First-principles data

According to vdW-DF-cx, MgCd4O5 (100) (I-4, no. 82) (3.9 Å thick film) has an IP of 5.7 eV.
At the HSE06 level, a neutral vacancy on the O sublattice (4-fold site) in NaSc2BiO6 (R3, no. 146) (pure-element reservoirs, 40-atom supercell) (remark: doubtful: it includes the strain energy of another functional's geometry) shows a defect formation energy of 2.2 eV.
At the PET-MAD-S 1.6 (machine-learned potential) level, a neutral vacancy on the Zn sublattice in SrRuZnP (P4/nmm, no. 129) (pure-element reservoirs, 32-atom supercell) shows a defect formation energy of 0.3 eV.
In the lab, undoped CdP2 (P43212) shows a band gap of 2.02 eV (single crystal, 293 K). According to DD-r2SCANH, Fe on the Cd site in orthorhombic CdP2 (x_Fe = 12.5%) has a calculated maximum gap around the Fermi energy of 1.661 eV, a calculated occupied-unoccupied gap of 1.661 eV, a net spin magnetic moment per cell of 4 μ_B and a maximum local spin moment of 3.501 μ_B.
At the LDA level, Cu8Ge (100) (I4/mmm, no. 139) (7.6 Å thick film) shows a work function φ of 4.9 eV.
At the PBEsol level, the (11-20) surface of Co4PdNi (P-6m2) (3.8 Å film) shows a specific surface energy of 2.6 J/m².
According to HSE06, Cu3Sn (10-10) (P63/mmc, no. 194) (4.8 Å thick film) (remark: doubtful) has a D(E) averaged from about 0.2 eV below to about 0.2 eV above E_F of 0.298 states/eV per atom.
At the GFN1-xTB (tight binding) level, Li substituting for Ti in TiS (P63/mmc) (1 in 18) shows a D(E) averaged from about 0.4 eV below to about 0.4 eV above E_F of 3.148 states/eV per atom.
At the r2SCANh level, MgCd3Zn2Te3Se3 (Cm) (remark: doubtful: it includes the strain energy of another functional's geometry) shows an enthalpy of mixing ΔH_mix from the Cm end members MgCd3Zn2Se6 and MgCd3Zn2Te6 of 15.55 meV per atom.
According to r²SCAN, Cd on the In site in Ta3In (Pm-3n, no. 223) (sublattice concentration 1/8) has a substitutional energy of 0.8 eV.
At the r²SCAN level, a neutral vacancy on the O sublattice in FeCuO3 (R-3, no. 148) (40 atoms/cell) (remark: not the ground state) shows a net spin magnetic moment per cell of 26 μ_B and a maximum local spin moment of 2.969 μ_B.
Experiment gives HgSe (α, F-43m) a formation enthalpy of -57 kJ/mol (298.15 K, evaluated from vapour pressure, emf and solubility data). At the HSE06 level, HgSe (Pmn21, no. 31) shows a formation energy per atom of -0.2 eV atom⁻¹.
According to PBEsol, a neutral vacancy on the Ge sublattice (site 4 of 9) in Sn3Ge9Si2 (P1, no. 1) (28 atoms/cell) has a D(E) averaged from about 0.4 eV below to about 0.4 eV above E_F of 0.220 states/eV per atom.
According to HSE06, TaPd6Cu5 (010) (Cmmm, no. 65) (5.9 Å thick film) has a D(E) averaged from about 0.2 eV below to about 0.2 eV above E_F of 0.229 states/eV per atom.
According to PBEsol, the (11-20) surface of ZrFeSb (P63mc) (4.3 Å film) has a specific surface energy of 1.6 J/m².
According to PBEsol, Re on the Al site in B2 RhAl (sublattice concentration 1/16) has a substitutional energy of 4.5 eV.
At the PET-MAD-S 1.6 (machine-learned potential) level, Ti3CuAg2S8 (R-3m, no. 166) shows a bulk elastic modulus of 84 GPa.
At the HSE06 level, Ba2In2O5 (C2/m, no. 12) shows an average nearest-neighbor distance around In (CN = 5) of 2.140 Å.
According to vdW-DF-cx, Nb on the Al site in AgAlO2 (Pna21, no. 33) (sublattice concentration 1/8) (remark: doubtful: it includes the strain energy of another functional's geometry) has a substitutional energy of 1.8 eV.
According to r²SCAN, ZnCdSe2 (Pmn21) has a formation energy per atom of -0.7 eV atom⁻¹.
At the r²SCAN level, CaNi2Ga2 (I4/mmm, no. 139) shows a volume per atom of 16 Å³ per atom.
At the optB88-vdW level, Pb on the Sn site (site 4 of 4) in Ag9Cu3Sn4 (Pm, no. 6) (sublattice concentration 1/8) (remark: doubtful) shows a D(E) averaged from about 0.4 eV below to about 0.4 eV above E_F of 0.293 states/eV per atom.
According to HSE06, Co2Al3Si (Fd-3m, no. 227) has a formation energy per atom of -0.4 eV atom⁻¹.
At the PBEsol level, RhCo3Ni2 (11-20) (P3m1, no. 156) (6.3 Å thick film) shows a specific surface energy of 2.7 J/m².